With r²SCAN+rVV10, we obtain for NaTlSn2F6 (R3) an average electron effective mass of 1.10 m_0. Calculations on monoclinic Cs2PaPuS4 (P2/m, No. 10) with r²SCAN+rVV10 yield a volume of 30 Å³ per atom. With r²SCAN, we obtain for SrMg3In9 (C2/m) a theoretical energy gap of 0.0 eV. Calculations on ZnInAsTe (R3m) with r²SCAN+rVV10 yield a 3d orbital population per Zn atom (occupied states) of 10, a zinc 3d band centre (filled states only, valence band top at zero) of -6.93 eV, a 5s orbital population per In atom (occupied states) of 1.1, an indium 5s band centre (filled states only, valence band top at zero) of -5.92 eV, a 5p orbital population per In atom (occupied states) of 1.7 and a 4s orbital population per As atom (occupied states) of 1.6. Calculations on Cs2MgV3F12 (C2/m) with r²SCAN+U yield a formation energy from the elements of -3.3 eV atom⁻¹. With GW (G0W0@r²SCAN), we obtain for rhombohedral lanthanum gallate a theoretical energy gap of 5.9 eV. Measurements on LaGaO3 (Pnma) find a band gap of 4.4 eV. With r²SCAN+rVV10, we obtain for monoclinic K2ThCl8 (C2/m, No. 12) a m*_DOS (electrons) of 16 m_0, an effective conduction band density of states (300 K) of 1.6e+21 per cm³, an energy of the next conduction band above the lowest one of 1.61 eV, an effective mass (holes) of 5.2 m_0, a hole density-of-states effective mass of 4.9 m_0 and a hole effective density of states (Nv) at 300 K of 2.7e+20 per cm³. With HSE, we obtain for tetragonal Rb2Li2TiS4 (P42/mcm, No. 132) a theoretical energy gap of 3.3 eV.